1. Al<sub>4</sub>BaSe<sub>7</sub> (space group Pc): r2SCANh lattice parameter a 7.682 angstrom, unit-cell parameter b 6.565 angstrom, lattice parameter c 14.834 angstrom, ∠(a, c) 120.99 °
2. Mo<sub>10</sub>Ag<sub>6</sub>O<sub>33</sub> (space group P-1): revPBE (remark: it relaxed far from the starting structure) lattice parameter a 7.719 angstrom, unit-cell parameter b 9.309 angstrom, lattice parameter c 14.088 angstrom, unit cell angle ∠(b, c) 82.26 °, ∠(a, c) 88.28 °, γ 85.23 °
3. BaIn2O4 (space group P21/c): r2SCAN0 lattice parameter a 10.356 angstrom, unit-cell parameter b 5.803 angstrom, lattice parameter c 14.383 angstrom, ∠(a, c) 110.19 °
4. trigonal Te (space group P3121): MS2 lattice parameter a 4.354 angstrom, lattice parameter c 5.961 angstrom [expt.: a = 4.457, c = 5.927 Å (trigonal (A8))]
5. CePO<sub>4</sub> (space group P2<sub>1</sub>/c): rev-vdW-DF2 lattice parameter a 6.480 angstrom, unit-cell parameter b 7.037 angstrom, lattice parameter c 8.223 angstrom, ∠(a, c) 126.36 ° [expt.: b = 7.016 Å (diffraction, on the paper's own axes)]
6. Mo<sub>2</sub>K<sub>2</sub>O<sub>7</sub> (space group P-1): RPBE (remark: it relaxed far from the starting structure) lattice parameter a 7.518 angstrom, unit-cell parameter b 7.680 angstrom, lattice parameter c 7.951 angstrom, unit cell angle ∠(b, c) 75.96 °, ∠(a, c) 72.13 °, γ 87.46 °
7. C54 TiSi2 (space group Fddd): DFT-PBE lattice parameter a 4.807 angstrom, unit-cell parameter b 8.260 angstrom, lattice parameter c 8.567 angstrom [expt.: a = 4.8, b = 8.27, c = 8.55 Å (quoted from Rosenkranz and Frommeyer, on the paper's own axes)]
8. perovskite CoKF<sub>3</sub>: r2SCAN-L lattice parameter a 4.064 angstrom [expt.: a = 4.08 Å (perovskite, cubic or pseudocubic cell)]
9. tellurobismuthite (Bi<sub>2</sub>Te<sub>3</sub>): BEEF-vdW lattice parameter a 4.481 angstrom, lattice parameter c 33.050 angstrom [expt.: a = 4.38, c = 30.45 Å (tetradymite, 298 K)]
10. Magnéli phase Ti<sub>4</sub>O<sub>7</sub>: DFT-r2SCAN lattice parameter a 5.617 angstrom, unit-cell parameter b 6.885 angstrom, lattice parameter c 7.160 angstrom, unit cell angle ∠(b, c) 63.62 °, ∠(a, c) 70.73 °, γ 75.08 ° [expt.: a = 5.593 Å (X-ray diffraction, on the paper's own axes)]
11. VOCl (space group Pmmn): rVV10 lattice parameter a 3.330 angstrom, unit-cell parameter b 3.747 angstrom, lattice parameter c 7.866 angstrom [expt.: a = 3.295 Å (powder X-ray Rietveld refinement, on the paper's own axes)]
12. fluorite UO<sub>2</sub>: r2SCAN+rVV10 lattice parameter a 5.451 angstrom [expt.: a = 5.468 Å (powder, X-ray diffraction)]